{"formula": "W2PbP", "sg": "Cmm2", "xc": "r²SCAN", "unit cell dimension a [Å]": 4.596, "b-axis lattice constant [Å]": 4.598, "lattice parameter c [Å]": 6.667, "crystallographic density Dx [g cm⁻³]": 14.28, "avg. NN distance rNN [Å]": 2.609, "mean interatomic distance between lead and its 14 nearest neighbouring atoms [Å]": 3.170}
{"formula": "Nb5MoSn2", "sg": "P-4m2", "xc": "GGA-PBEsol", "mean density of states in a window of roughly ±0.2 eV centred on EF [states/eV per atom]": 1.124}
{"formula": "SnSSe", "sg": "P2_1/m", "xc": "LDA (VWN)", "computed lowest direct band-gap energy E_dir [eV]": 0.835}
{"formula": "BaScZn4", "sg": "Pmmm", "xc": "HSE", "E_form [eV/atom]": -0.17}
{"formula": "Sc2GaAl2N5", "sg": "R3m", "case": "on the lattice of Sc2InAl2N5", "xc": "r²SCAN", "remark": "without LO-TO splitting", "ω_max(Γ) [1/cm]": 701}
{"formula": "Zr2Al3", "sg": "P4/m", "xc": "r²SCAN", "E_form [eV/atom]": -0.53, "experiment": "Zr2Al3 (orthorhombic Zr2Al3 type (oF40), Fdd2): formation enthalpy -298 kJ/mol (298 K, solution calorimetry in liquid Al)"}
{"formula": "ordered Hg0.75Zn0.25Te", "sg": "R3m", "xc": "HSE", "E_form [eV/atom]": -0.35}
{"formula": "Sr2LuBiO6", "sg": "Fm-3m", "xc": "r²SCAN", "volume per atom [Å^3/atom]": 14.9}
{"formula": "MoPd2", "sg": "Cmcm", "xc": "r²SCAN", "computed bandgap energy [eV]": 0.00}
{"formula": "B2NP", "sg": "R3m", "case": "+0.75% biaxial strain in the (0001) plane", "xc": "GGA-PBEsol", "remark": "without LO-TO splitting", "ω_max(Γ) [1/cm]": 1074}
{"formula": "K2Tl3InBr6", "sg": "C2", "case": "biaxially strained by +1% in the (001) plane", "xc": "B3PW91", "computed lowest direct band-gap energy E_dir [eV]": 3.752}
{"formula": "Zr2V3Mn", "sg": "R-3m", "xc": "LDA", "mean density of states in a window of roughly ±0.2 eV centred on EF [states/eV per atom]": 1.163}
{"formula": "Zr2Ta2SiGe", "sg": "Imma", "xc": "HSE", "volume per atom [Å^3/atom]": 18.3}
{"formula": "MgCa2S3", "sg": "Immm", "xc": "DD-RSH-CAM", "computed bandgap energy [eV]": 4.39}
{"formula": "InGa2AlP4", "sg": "P-4m2", "case": "biaxially strained by -0.5% in the (001) plane", "xc": "GGA-PBEsol", "volume per atom [Å^3/atom]": 21.3}
{"formula": "PtCu2Al", "sg": "Pmm2", "xc": "r²SCAN+rVV10", "volume per atom [Å^3/atom]": 12.9}